Experiment gives NiLi2O2 (Immm) a volume of 9.39 Å³/atom (diffraction).
Q: What does r2SCAN+U give for NiLi<sub>2</sub>O<sub>2</sub> (Cmc2<sub>1</sub>)?
A: The mean atomic volume is 8.5 A^3/atom.

Task: estimate the DFT-r2SCAN result for YMoAlC (Pbcm).
Answer: mean atomic volume 16.5 A^3/atom

Task: estimate the r2SCAN+U+rVV10 result for Mn(O<sub>2</sub>)(SO<sub>4</sub>)·4H<sub>2</sub>O (C2/c).
Answer: mean atomic volume 9.1 A^3/atom

Task: estimate the r2SCAN+U+rVV10 result for Fe<sub>2</sub>O<sub>3</sub>·2H<sub>2</sub>O (C2).
Answer: mean atomic volume 10.5 A^3/atom

Task: estimate the r2SCAN+rVV10 result for Mo<sub>2</sub>Au<sub>2</sub>CoTe<sub>5</sub> (P2<sub>1</sub>/m).
Answer: mean atomic volume 23.1 A^3/atom

Q: What does DFT-r2SCAN give for AuRuTa<sub>2</sub> (P4/mmm)?
A: The mean atomic volume is 16.8 A^3/atom.

Task: estimate the r2SCAN+U result for MoAl<sub>3</sub>O<sub>6</sub> (R3).
Answer: mean atomic volume 9.4 A^3/atom

Q: What does OFR2 give for Ni<sub>6</sub>TiSi (P4/mmm)?
A: The mean atomic volume is 10.8 A^3/atom.

Task: estimate the r2SCAN+U result for Na2FeRuO6 (P21/c).
Answer: mean atomic volume 10.7 A^3/atom

Task: estimate the DFT-r2SCAN result for Ti<sub>4</sub>La<sub>3</sub>N<sub>8</sub> (I4/mmm).
Answer: mean atomic volume 13.5 A^3/atom

Task: estimate the DFT-r2SCAN result for SnTa (Imm2).
Answer: mean atomic volume 20.4 A^3/atom

Task: estimate the r2SCAN+rVV10 result for NiZn<sub>3</sub>S<sub>5</sub> (Cm).
Answer: mean atomic volume 18.4 A^3/atom

Task: estimate the DFT-r2SCAN result for Al<sub>2</sub>HfNd (R-3m).
Answer: mean atomic volume 22.2 A^3/atom

Task: estimate the r2SCAN+rVV10 result for CsRb3CaCr3Br6Cl6 (P1).
Answer: mean atomic volume 28.9 A^3/atom

Task: estimate the DFT-r2SCAN result for PdFeP (Pnma).
Answer: mean atomic volume 12.6 A^3/atom

Q: What does r2SCAN+U give for TiGeMoO<sub>6</sub> (C2/m)?
A: The mean atomic volume is 10.4 A^3/atom.

Q: What does r2SCAN+rVV10 give for Ag<sub>2</sub>SrF<sub>4</sub> (I4/mmm)?
A: The mean atomic volume is 14.5 A^3/atom.

Task: estimate the r2SCAN+rVV10 result for Zr2WSe7 (P1).
Answer: mean atomic volume 24.7 A^3/atom

Experiment gives BPO4 (P3121) a volume of 9.48 Å³/atom (diffraction).
Task: estimate the DFT-HSE06 result for quartz-type boron phosphate (P3<sub>1</sub>21).
Answer: mean atomic volume 9.7 A^3/atom

Q: What does r2SCAN+U give for CrAlNiLi<sub>2</sub>O<sub>5</sub> (R3m)?
A: The mean atomic volume is 8.7 A^3/atom.

Q: What does r2SCANh give for O3-MoLiO<sub>2</sub>?
A: The mean atomic volume is 8.8 A^3/atom.

Q: What does DFT-r2SCAN give for Nb<sub>2</sub>MgO<sub>4</sub> (Pbcm)?
A: The mean atomic volume is 11.2 A^3/atom.

Q: What does DFT-r2SCAN give for HfTi2N4 (C2/m)?
A: The mean atomic volume is 10.7 A^3/atom.

Task: estimate the DFT-r2SCAN result for Ni<sub>2</sub>ZrYSi<sub>2</sub> (P6<sub>3</sub>/mmc).
Answer: mean atomic volume 16.5 A^3/atom

Q: What does r2SCAN+U give for Mn<sub>5</sub>Cd<sub>3</sub>O<sub>8</sub> (I-43m)?
A: The mean atomic volume is 14.4 A^3/atom.

Q: What does DFT-r2SCAN give for MnBaSbSe<sub>4</sub> (C2)?
A: The mean atomic volume is 31.2 A^3/atom.

In experiments on SiO2 (P3121), the volume is 12.56 Å³/atom (diffraction).
Task: estimate the DFT-r2SCAN result for SiO<sub>2</sub> (silicon dioxide) (C2).
Answer: mean atomic volume 13.6 A^3/atom

Q: What does r2SCAN+rVV10 give for Nb4Al8C17 (P-3) (no spin)?
A: The mean atomic volume is 11.4 A^3/atom.

Task: estimate the r2SCAN+rVV10 result for MnBe2Sb (P3m1).
Answer: mean atomic volume 16.0 A^3/atom

Q: What does DFT-r2SCAN give for InBS<sub>3</sub> (P-1)?
A: The mean atomic volume is 20.0 A^3/atom.

When LiBr (Fm-3m) is measured, the volume is 20.81 Å³/atom (diffraction).
Q: What does DFT-r2SCAN give for LiBr (lithium bromide) (F-43m)?
A: The mean atomic volume is 25.0 A^3/atom.

Task: estimate the r2SCANh result for Mg2WH8 (I-42m).
Answer: mean atomic volume 8.6 A^3/atom